Computed values

In experiments on C2H6O6S2Zn (Cc), the volume is 10.58 Å³/atom (295 K, diffraction). According to r2SCAN+rVV10, C2H6O6S2Zn (Cc) has a volume per atom of 10.1 Å³/atom.

At the r2SCAN+rVV10 level, C9H8N2 (Pc) shows a volume per atom of 10.0 Å³/atom.

According to r2SCAN+rVV10, K4MnNp3Te8 (R-3m, no. 166) has a volume per atom of 35.3 Å³/atom.

At the r²SCAN level, rubidium acetylide (Rb2C2) (Pnma, no. 62) shows a volume per atom of 27.1 Å³/atom.

At the r2SCAN+U level, Sr7Mn4O13 (P21/c, no. 14) shows a volume per atom of 14.1 Å³/atom.

According to r2SCAN+rVV10, MgGa2TeSe6 (C2/c, no. 15) has a volume per atom of 24.9 Å³/atom.

According to r²SCAN, W2Fe3P (P63/mmc, no. 194) has a volume per atom of 12.4 Å³/atom.

According to r²SCAN, V3Mn (R-3m, no. 166) has a volume per atom of 13.0 Å³/atom.

At the r²SCAN level, HfRh4Zn2Si (P4/mmm, no. 123) shows a volume per atom of 13.9 Å³/atom.

At the r²SCAN level, Rb2Y2BiO6 (C2/m, no. 12) shows a volume per atom of 18.8 Å³/atom.

In the lab, K2C3O5N4 (P21/c) shows a volume of 13.35 Å³/atom (296 K, diffraction). According to r²SCAN, K2C3O5N4 (P21/c, no. 14) has a volume per atom of 13.3 Å³/atom.

According to r²SCAN, SrAuZn2Sn (I4mm, no. 107) has a volume per atom of 22.7 Å³/atom.